{"formula": "Bi2ScU3Te3", "sg": "P63/mcm", "xc": "r²SCAN+rVV10", "formation energy [eV/atom]": -0.84}
{"formula": "SrCuF4", "sg": "R-3", "xc": "PBE", "largest atomic moment [μB]": 0.71, "magnetisation [T]": 0.11, "lead of parallel spins over the best other order [meV per magnetic atom]": 4.9}
{"formula": "tetragonal Rb2VRu3As4", "sg": "P42/mcm, No. 132", "case": "nonmagnetic calculation", "xc": "r²SCAN+rVV10", "volume [Å³/atom]": 22.1}
{"formula": "TcMnBe2", "sg": "P4/nmm", "xc": "PBE", "net magnetic moment [μB/atom]": 0.00}
{"formula": "tetragonal TmNi2B2C", "sg": "I4/mmm, No. 139", "xc": "PBE", "remark": "4f moments left out", "net magnetic moment [μB/atom]": 0.00}
{"formula": "tetragonal Li12Cu5Al3", "sg": "P4mm, No. 99", "case": "nonmagnetic calculation", "xc": "PBE", "formation energy [eV/atom]": -0.10}
{"formula": "orthorhombic Cd3As2", "sg": "Cmcm, No. 63", "xc": "r²SCAN+rVV10", "density [g/cm³]": 6.47, "cohesive energy [eV/atom]": 2.14, "states at Fermi level [per eV per atom]": 0.003, "experiment": "Cd3As2 (I41/acd): density = 6.25 g/cm³ (300 K, X-ray)"}
{"formula": "monoclinic AuSeBr", "sg": "P21/m, No. 11", "xc": "HSE06+D3", "formation energy [eV/atom]": -0.05}
{"formula": "orthorhombic WSe2", "sg": "Pnma, No. 62", "xc": "PBE", "net magnetic moment [μB/atom]": 0.00}
{"formula": "trigonal Re2OsC", "sg": "P-3m1, No. 164", "xc": "r2SCAN", "net magnetic moment [μB/atom]": 0.00}
{"formula": "orthorhombic BaNiF5", "sg": "Immm, No. 71", "xc": "r²SCAN+U", "formation energy [eV/atom]": -2.93}
{"formula": "tetragonal Tl2MgSnSe4", "sg": "P42/mcm, No. 132", "xc": "r²SCAN+rVV10", "volume [Å³/atom]": 28.2}
{"formula": "orthorhombic Sc2Mg3Ni2", "sg": "Cmmm, No. 65", "xc": "r2SCAN", "net magnetic moment [μB/atom]": 0.00}
{"formula": "hexagonal Ni3Se2S", "sg": "P63/mmc, No. 194", "case": "transition: Néel", "xc": "r²SCAN fit to orders, mean field", "mean-field Néel temperature by the fit to orders [K]": 1124}
{"formula": "hexagonal ThFe3Co2", "sg": "P6/mmm, No. 191", "xc": "r2SCAN", "largest atomic moment [μB]": 2.79, "magnetisation [T]": 1.31, "size of the spin polarisation at Fermi level [%]": 60, "lead of parallel spins over the best other order [meV per magnetic atom]": 113}
{"formula": "triclinic NaOs2O4", "sg": "P-1, No. 2", "xc": "r²SCAN+rVV10", "density [g/cm³]": 9.04, "energy above competing phases [meV/atom]": 219, "cohesive energy [eV/atom]": 5.32}
{"formula": "CrVCl4", "sg": "C2/c", "xc": "r²SCAN+U", "largest altermagnetic splitting [eV]": 0.16, "mean altermagnetic splitting [eV]": 0.028, "lead of the best altermagnetic order over the best other [meV per magnetic atom]": 8.9}
{"formula": "hexagonal ScPtSn", "sg": "P-62m, No. 189", "xc": "PBE", "volume [Å³/atom]": 19.9, "experiment": "ScPtSn (P-62c): volume = 19.13 Å³/atom (diffraction)"}
{"formula": "orthorhombic NaMn4SbSe3", "sg": "Imm2, No. 44", "xc": "r2SCAN", "net magnetic moment [μB/atom]": 0.00}
{"formula": "LaLuO3", "sg": "Pnma", "case": "no spin", "xc": "r2SCAN", "formation energy [eV/atom]": -3.78}
{"formula": "orthorhombic RbCaI3", "sg": "Pnma, No. 62", "xc": "HSE06", "calculated band gap [eV]": 4.53}
{"formula": "monoclinic SbI3Cl6", "sg": "C2, No. 5", "xc": "r²SCAN+D4", "density [g/cm³]": 3.33, "energy above competing phases [meV/atom]": 13}
{"formula": "tetragonal K2HgGeO4", "sg": "I-4, No. 82", "xc": "r²SCANh", "formation energy [eV/atom]": -1.52}
{"formula": "tetragonal Na3W2O7", "sg": "I4/mmm, No. 139", "xc": "r²SCAN+U", "density [g/cm³]": 6.19, "energy above competing phases [meV/atom]": 100, "states at Fermi level [per eV per atom]": 0.10}
{"formula": "monoclinic Ti2CO", "sg": "C2/m, No. 12", "xc": "r2SCAN", "density [g/cm³]": 5.15, "energy above competing phases [meV/atom]": 13, "cohesive energy [eV/atom]": 6.90, "states at Fermi level [per eV per atom]": 0.26}
{"formula": "monoclinic Cs2Pt3Te2O12", "sg": "C2/m, No. 12", "xc": "HSE06", "calculated least direct gap [eV]": 2.75}
{"formula": "hexagonal Li10MnFeN4", "sg": "P6/mmm, No. 191", "xc": "r2SCAN", "density [g/cm³]": 2.24, "energy above competing phases [meV/atom]": 62, "cohesive energy [eV/atom]": 3.12, "states at Fermi level [per eV per atom]": 0.07}
{"formula": "monoclinic Cr2O5", "sg": "C2/c, No. 15", "xc": "r2SCAN", "density [g/cm³]": 4.58, "cohesive energy [eV/atom]": 4.76, "states at Fermi level [per eV per atom]": 0.375}
{"formula": "orthorhombic MnI2", "sg": "Pnnm, No. 58", "xc": "r²SCAN+U+rVV10", "density [g/cm³]": 5.09, "experiment": "MnI2 (CdI2 type, P-3m1): density = 5.01 g/cm³ (from X-ray lattice parameters, X-ray diffraction)"}
{"formula": "CoTcO3", "sg": "R3c", "xc": "r²SCAN+U fit to orders, Monte Carlo", "Néel temperature by the fit to orders [K]": 497}
{"formula": "tetragonal Tl2Cu3FeSe4", "sg": "P42/mcm, No. 132", "xc": "r²SCAN+rVV10", "net magnetic moment [μB/atom]": 0.00}
{"formula": "CaTiO3", "sg": "P21/c", "xc": "r2SCAN", "formation energy [eV/atom]": -3.37, "experiment": "CaTiO3 (Pnma): formation enthalpy = -1660.6 kJ/mol (298 K)"}